DFT results

Hg4MgSTe4 [Imm2] by DFT-r2SCAN → cell parameter a 4.547 angstrom, lattice constant b 4.568 angstrom, c lattice constant 31.58 angstrom, mass density 6.933 g/cm³, mean nearest-neighbor separation 2.741 angstrom
Pd3TeSe5 [R3] by optB86b-vdW (remark: doubtful: it includes the strain energy of another functional's geometry) → ΔEf -0.3 eV atom⁻¹
Ga3CuAs2Se2 [P-4m2] by r²SCAN0 → theoretical minimum direct band gap 1.954 eV
Zn5Cu3 [P4/mmm] by PET-OMAD-S (machine-learned potential) (remark: doubtful: it relaxed to a cell whose proportions differ from the given one's by over 8%) → bulk modulus B 113 GPa
scheelite-type MoSrO4 by DFT-r2SCAN → stiffness matrix element C44 36.45 GPa, highest Γ-point phonon frequency of the simulation cell 896.8 1/cm, polycrystalline Poisson's ratio ν (Hill average) 0.290, longitudinal sound velocity vl (polycrystalline) 5.091 km s⁻¹, speed of sound (shear waves, polycrystal) 2.768 km s⁻¹, θD from the mean sound velocity 375.5 K; vs measured: C44 34.9 GPa (tetragonal, single crystal, 298 K), Poisson's ratio 0.278 (298 K, Hill average from single-crystal elastic constants, ultrasonic pulse), longitudinal speed of sound 5.106 km/s (298 K, Hill average from single-crystal elastic constants, ultrasonic pulse), transverse speed of sound 2.712 km/s (Hill average from single-crystal elastic constants, ultrasonic pulse), Debye temperature 373 K (calorimetric, relaxation calorimetry)
Ag2Pd3Mg [P-3m1] by DFT-PBEsol → stiffness matrix element C33 271.6 GPa, stiffness matrix element C44 36.31 GPa, polycrystalline Poisson's ratio ν (Hill average) 0.370, longitudinal sound velocity vl (polycrystalline) 4.395 km s⁻¹, speed of sound (shear waves, polycrystal) 1.997 km s⁻¹, θD from the mean sound velocity 268.7 K
ε-Cu3Sn [Pmmn] by BEEF-vdW → mean atomic volume 15 Å³ per atom; vs measured: volume 14.05 Å³/atom (diffraction)
KScF4 [P4/mmm] by SevenNet-0 (machine-learned potential) → mean atomic volume 14 Å³ per atom; vs measured: KScF4 (C2/m): volume 16.71 Å³/atom (293 K, diffraction)
Co3Mo [Pmmn] by EAM (force field) (remark: doubtful: it relaxed to a cell whose proportions differ from the given one's by over 8%; without LO-TO splitting) → ω_max(Γ) 310 1/cm
NiAs-type MgSe [P63/mmc], +1% biaxial strain in the (0001) plane by WC → strain energy per atom 1.771 meV/atom, average in-plane stress (tensile positive) 1.425 GPa
HfZrCo4 [F-43m] by r²SCAN-L → ΔEf -0.3 eV atom⁻¹
AlGaCu2Te2Se2 [C2] by DFT-PBEsol → theoretical minimum direct band gap 0.404 eV